* A15 Nb3Au: PBE ΔH_f -0.1 eV per atom
* wurtz-stannite Li2CdGeS4: vdW-DF3-opt2 ΔH_f -0.9 eV per atom
* claudetite I (arsenic trioxide), at the r2SCAN+rVV10 geometry: diffusion Monte Carlo atomization energy per atom 4.09 eV per atom; vs experimental value: cohesive energy 4.1007 eV per atom (claudetite, 0 K)
* full-Heusler Ru2TiGe: B3LYP average volume per atom 14 Å3/atom
* rocksalt strontium sulfide: MS2 transverse optical phonon frequency at the Γ point 190 1/cm; vs experimental value: zone-centre TO phonon 185 cm⁻¹
* B1 cesium fluoride: BEEF-vdW, with its ensemble's spread ΔH_f -2.8 eV per atom; vs experimental value: formation enthalpy -554.7 kJ/mol (298 K)
* zircon lutetium orthovanadate: PBEsol ΔH_f -3.0 eV per atom
* euclase (BeAlSiO4(OH)): HSE06+D3 average volume per atom 8 Å3/atom; vs experimental value: volume 8.67 Å³/atom (diffraction)
* Cu2MnIn [Fm-3m]: BEEF-vdW, with its ensemble's spread ΔH_f 0.0 eV per atom
* EuIr2Si2 [I4/mmm]: r²SCAN a-axis length 4.101 Å, unit-cell edge length c 10.162 Å; vs experimental value: a = 4.066, c = 10.022 Å (10 K, synchrotron powder diffraction)
* Ba2CuTeO6 [C2/m]: PBE0 average volume per atom 14 Å3/atom; vs experimental value: Ba2CuTeO6 (I4/m): volume 13.50 Å³/atom (diffraction)
* chernovite (yttrium arsenate): rVV10 average volume per atom 13 Å3/atom; vs experimental value: volume 12.40 Å³/atom (diffraction)
* BaIn2O4 [P2_1/c]: r²SCAN ΔH_f -2.2 eV per atom
* spinel silver molybdate: optB88-vdW a-axis length 9.353 Å; vs experimental value: a = 9.318 Å (298 K, diffraction)
* EuVO4 [I41/amd]: BLYP net magnetic moment μ 1.0 Bohr magnetons per atom
* wurtzite beryllium oxide [P6_3mc]: HSE06 clamped-ion dielectric permittivity ε(∞) 2.93; vs experimental value: electronic permittivity 2.95 (wurtzite)
* Ba3InS4Cl [I4/mcm]: vdW-DF-cx average volume per atom 27 Å3/atom; vs experimental value: volume 27.93 Å³/atom (296 K, diffraction)
* TiN (titanium nitride): revTPSS stiffness matrix element C33 635 GPa, stiffness matrix element C44 165 GPa, stiffness matrix element C66 165 GPa; vs experimental value: C44 163 GPa (cubic)
* K2ReH9 [P-62m]: BEEF-vdW a-axis length 9.661 Å, unit-cell edge length c 5.625 Å; vs experimental value: a = 9.607, c = 5.508 Å (hexagonal)
* NaIn(TeO3)2 [Pbca]: r2SCANh average volume per atom 15 Å3/atom; vs experimental value: volume 14.96 Å³/atom (298 K, diffraction)
* pyrochlore Y2Ti2O7 [Fd-3m]: vdW-DF-cx isotropic shear modulus 106 GPa, aggregate Young's modulus 270 GPa, polycrystalline Poisson's ratio ν 0.272, stiffness matrix element C11 349 GPa, stiffness matrix element C12 122 GPa, stiffness matrix element C13 122 GPa; vs experimental value: C11 329.5 GPa (single crystal, resonant ultrasound spectroscopy)
* spinel CdCr2S4 [Fd-3m]: PBE static relative permittivity 13; vs experimental value: static permittivity 9.79 (spinel, 300 K)
* filled skutterudite CeOs4P12: PBE+D3 bulk modulus B 191 GPa; vs experimental value: bulk modulus 150 GPa (filled skutterudite, LaFe4P12 type, x-ray diffraction)
* AgI [F-43m]: PBE static relative permittivity 8; vs experimental value: static permittivity 7 (zinc blende)